Calculated properties

PET-OMAD-S (machine-learned potential) run on CaRuBN in P4/nmm finished: bulk modulus B0 = 156 GPa
vdW-DF-cx run on AuCuIn in I4mm, Zn substituting for Cu, 1 in 9 finished: near-Fermi-level density of states (DOS, window half-width ≈ 0.4 eV) = 0.304 states/eV per atom
LDA run on HfCu2Se3 in P-1, no. 2, I on the Se site (next to 3 Cu and 3 Hf), 1 in 12 finished: theoretical maximum bandgap in the neighbourhood of the Fermi energy = 0.702 eV, theoretical gap between the highest occupied and lowest unoccupied levels = 0.000 eV
rMS-RPBEl run on (101) CuAg2 surface in P4/nmm, no. 129, 8.2 Å film finished: near-Fermi-level density of states (DOS, window half-width ≈ 0.2 eV) = 0.311 states/eV per atom
PBEsol run on Y3IrNi2Al3 in P-62m finished: formation enthalpy = -0.7 eV per atom
r2SCAN run on NbFr2Br6 in Fm-3m, no. 225 finished: average volume per atom = 37 Å3/atom
HSE06 run on AuTi3C in Pm-3m, no. 221, Si on the C site, 1 in 8 finished: near-Fermi-level density of states (DOS, window half-width ≈ 0.4 eV) = 0.317 states/eV per atom
HSE06 run on (100) Cu2Ag7 surface in P-1, no. 2, 4.8 Å film finished: theoretical band-gap energy = 0.0 eV
r²SCAN+rVV10 run on YScPd2 in P4/mmm, (110) surface, 9.5 Å film (remark: doubtful: it includes the strain energy of another functional's geometry) finished: E_surf = 1.3 J m⁻²
HISS run on WTe2 (tungsten telluride) in P-6m2, no. 187, two-dimensional structure, 1 layer finished: electron effective mass m* = 0.26 m₀
PBEsol run on Cd4ZnTe5 in I-4, neutral Te vacancy (next to 4 Cd), 30-atom cell finished: theoretical maximum bandgap in the neighbourhood of the Fermi energy = 1.082 eV, theoretical gap between the highest occupied and lowest unoccupied levels = 1.082 eV [expt.: undoped Cd4ZnTe5 (alloy, F-43m): band gap = 1.57 eV (300 K, optical transmission cut-on)]
r2SCAN run on Ti2TaPt3 in Imma, Nb substituting for Ti (next to 8 Pt, 2 Ta and 2 Ti), 1 in 12 finished: lattice parameter a = 3.963 angstrom, unit-cell edge length b = 7.953 angstrom, lattice parameter c = 11.89 angstrom, mean dopant-site bond length (CN = 12) = 2.813 angstrom, volume change per atom = 0.335 %
r²SCAN+D3(BJ) run on PtSSe in R-3m, no. 166, I on the Se site, 1 in 8 (remark: doubtful) finished: lattice parameter c = 32.08 angstrom
vdW-DF run on MnK2I5 in I4mm, no. 107 finished: magnetic moment = 0.5 μB per atom
PBEsol run on MoSi2-type AlAu2, Sb on the Al site, 1 in 9 finished: near-Fermi-level density of states (DOS, window half-width ≈ 0.4 eV) = 0.269 states/eV per atom
BEEF-vdW run on Cu2Au4Sr3 in C2/m, no. 12, Ag on the Cu site, 1 in 6 finished: near-Fermi-level density of states (DOS, window half-width ≈ 0.4 eV) = 0.377 states/eV per atom